Computed values

At the DFT-PBE level, B1 LiCl shows a mean high-frequency relative permittivity of 2.958, a directionally averaged long-wavelength refractive index of 1.720 and a birefringence (ne − no) of 0.000. In experiments on it, the electronic permittivity is 2.78 and the refractive index is 1.662 (at 589.3 nm, immersion method).
According to DFT (LDA), the (001) surface of gamma-TiCu in P4/nmm (11.7 Å film) (remark: doubtful: it includes the strain energy of another functional's geometry) has a surface energy per unit area of 2.85 J m-2.
At the DFT-PBE level, the (101) face of L10 NiFe (6.1-Å-thick slab) shows a mean density of states in a window of roughly ±0.2 eV centred on EF of 0.875 states/eV per atom, a spin polarization around the Fermi energy of -65.34 % and a largest local spin magnetic moment μ_spin of 2.853 μB.
According to BLYP, the (010) face of FeTeS in P2_1/c, #14 (11.8-Å-thick slab) (remark: doubtful: so small a gap may close between the k-points) has a calculated bandgap energy of 0.02 eV.
At the DFT-PBE level, a V_{O}^0 center (next to 1 Ge and 2 Sn) in Sn2GeSiO8 in Cmmm, #65 (24-atom supercell, referenced to the pure elements) (remark: doubtful: it includes the strain energy of another functional's geometry) shows a formation energy E_f of 3.65 eV.
According to DFT-PBEsol, a (100) film of W4Mo (about 13 Å thick ({211} on the underlying cubic axes), with Co for the outermost W) has a calculated bandgap energy of 0.00 eV.
At the SevenNet-0 (machine-learned potential) level, an Au_{Co} center (site 2 of 2) in NbMoCo6 in P-6m2, #187 (1-in-18 replacement) shows a substitution energy E_sub of 1.09 eV.
At the SCAN level, the (110) surface of ZrCoBi in F-43m (11.0 Å film) shows an ionization energy of 4.13 eV.